Computed values

| Formula | Space group | Case | Method | Remark | Result | experimental value |
|---|---|---|---|---|---|---|
| BaEuHfZrO6 | F-43m | - | HSE06 | - | formation energy -3.40 eV/atom | - |
| AgGe7Te16 | I-4 | - | r²SCAN+rVV10 | - | bulk modulus 26 GPa | - |
| Ca8Nb7O20(PO6)(O2)3 | P1 | - | r2SCAN | - | density 3.79 g/cm³; energy above competing phases 119 meV/atom; cohesive energy 6.05 eV/atom | - |
| NaCuO | I4/mmm | (001) surface | r2SCAN | - | surface energy 0.45 J/m2 | - |
| Ba3V2O7 | I4/mmm | - | HSE06 | - | calculated least direct gap 1.79 eV | - |
| LiTaO3 | Pnma | - | r²SCANh | - | calculated band gap 4.07 eV | LiTaO3 (R3c): band gap = 4.5 eV (UV absorption edge) |
| Ho2V2O7 | Fd-3m | - | r²SCAN+rVV10 | 4f moments left out | largest atomic moment 0.83 μB; magnetisation 0.19 T; lead of parallel spins over the best other order 9 meV per magnetic atom | - |
| MnCo2Ga3 | P-3m1 | - | r2SCAN | - | volume 12.5 Å³/atom | - |